Formula & Symmetry & System & Functional & Remark & Result & lab value \\
\hline
CoNi3Mn2 & P2/m & - & GGA-PBEsol & not the ground state & mass density 8.885 g/cm³; mean nearest-neighbor separation 2.452 Å; lattice parameter a 4.307 Å; lattice parameter b 2.460 Å; c-axis lattice parameter 6.083 Å; cell angle beta (conventional cell) 90.27 deg & - \\
NaLi2As & R3m & - & MACE-MPA-0 (machine-learned potential) & without LO-TO splitting & maximum zone-center phonon frequency (no LO-TO splitting) 421 cm⁻¹ & - \\
In4AlAsSb4 & R3m & - & r²SCAN & - & atomic volume 32.7 Å3/atom & - \\
V6RhNi & Pm-3 & - & SCAN+rVV10 & - & atomic volume 12.7 Å3/atom & - \\
AlB2P3 & P3m1 & - & PET-OMAD-S (machine-learned potential) & without LO-TO splitting & maximum zone-center phonon frequency (no LO-TO splitting) 743 cm⁻¹ & - \\
BaZnBO3F & P-6 & (11-20) biaxial strain, ε = +2% & r²SCAN & without LO-TO splitting & maximum zone-center phonon frequency (no LO-TO splitting) 1244 cm⁻¹ & - \\
Ta4W5 & P-3m1 & - & MACE-MPA-0 (machine-learned potential) & - & atomic volume 16.9 Å3/atom & - \\
HfTaSnSe6 & P3m1 & - & HSE03 & - & DOS within ~0.2 eV of EF 0.250 states/eV per atom & - \\
W2IrNi & Pmm2 & - & SevenNet-l3i5 (machine-learned potential) & without LO-TO splitting & maximum zone-center phonon frequency (no LO-TO splitting) 222 cm⁻¹ & - \\
Sn2Ge3Se6 & C2 & - & HSE & - & energy relative to the composition-weighted average of Sn5Se6 and Ge5Se6 in their C2/m forms -17.75 meV per atom & - \\
BaCaOS & P63mc & - & LC-ωPBE & - & atomic volume 25.8 Å3/atom & - \\
Zr3TaC2N2 & R-3m & (0001) biaxial strain, ε = +1.5% & HSE & - & calculated Eg 0.00 eV & - \\
Nb4CN2 & I-4m2 & - & HSE & - & ΔEf -0.95 eV per atom & - \\
TlCu3O2 & P2 & - & HSE & - & atomic volume 16.6 Å3/atom & - \\
Al2Cu & Pmmm & - & HSE & doubtful: it relaxed to a cell whose proportions differ from the given one's by over 8% & DOS within ~0.2 eV of EF 0.274 states/eV per atom & - \\
CIn4Cl6O & R3m & - & HSE06+D3(BJ) & without LO-TO splitting & maximum zone-center phonon frequency (no LO-TO splitting) 2288 cm⁻¹ & - \\
Zn3WN4 & I-42m & -3% biaxial strain in the (100) plane, other dimensions held & LDA & - & strain-induced change in total energy 27.00 meV per atom; mean biaxial stress (tension positive) -13.09 GPa & - \\
MgZrNi2 & Fm-3m & - & PET-OMat-S (machine-learned potential) & - & atomic volume 15.2 Å3/atom & - \\
SrIn2I4 & C2/m & (010) biaxial strain, ε = -1.6% & r2SCAN+rVV10 & - & calculated Eg 2.37 eV & - \\
SrAl2S4 (strontium thioaluminate) & I422 & - & RPA@r2SCAN & - & ΔEf -1.82 eV per atom & - \\
Ti4GaIn & P-6m2 & - & GGA-PBEsol & - & DOS within ~0.2 eV of EF 1.196 states/eV per atom; G_Hill 60.11 GPa; polycrystalline Young's modulus (Hill) 154.9 GPa; single-crystal elastic constant C11 210.4 GPa; single-crystal elastic constant C12 113.8 GPa; single-crystal elastic constant C13 55.42 GPa & - \\
CaCdO2 & P4/mmm & - & HSE12 & - & calculated Eg 2.19 eV & Cd0.5Ca0.5O (alloy, Fm-3m): optical gap 2.83 eV \\
GaAlAsSb & Pmm2 & (001) biaxial strain, ε = -0.5% & r²SCAN & - & lowest optical-branch frequency at the BZ center (negative for an imaginary mode) 70.17 cm⁻¹; lattice thermal conductivity at 300 K, averaged over x, y and z 38.55 W/m·K; average κL at 300 K (isotopically pure) 39.26 W/m·K & - \\
AgHTe & P21/m & keeping the NaHTe lattice & GGA-PBEsol & without LO-TO splitting & maximum zone-center phonon frequency (no LO-TO splitting) 1771 cm⁻¹ & - \\